alpha-germanium selenide, 2D form, 3 ML | DFT-PBE | electron affinity χ: 3.6 eV [measured: GeSe (Pnma): electron affinity = 4.27 eV (ionisation energy less the band gap)]
Ti$_{2}$N$_{2}$O (Cmc2$_{1}$), (1 1 0) surface, 20.5-Å-thick slab | DFT-PBEsol | ⟨d$_{NN}$⟩: 1.833 Å | slab thickness between the outermost nuclei: 18.66 Å | smallest interatomic separation: 1.758 Å
Tl$_{3}$VSe$_{2}$S$_{2}$ (Fmm2) | MACE-MPA-0 (machine-learned potential) | energy relative to the composition-weighted average of Tl$_{3}$VSe$_{4}$ and Tl$_{3}$VS$_{4}$ in their I$\bar{4}$3m forms: -3.377 meV atom⁻¹
CuZr$_{2}$ (I4/mmm), (0 0 1) surface, 22.1-Å-thick slab | DFT-PBEsol | E$_{surf}$: 2.3 J m⁻²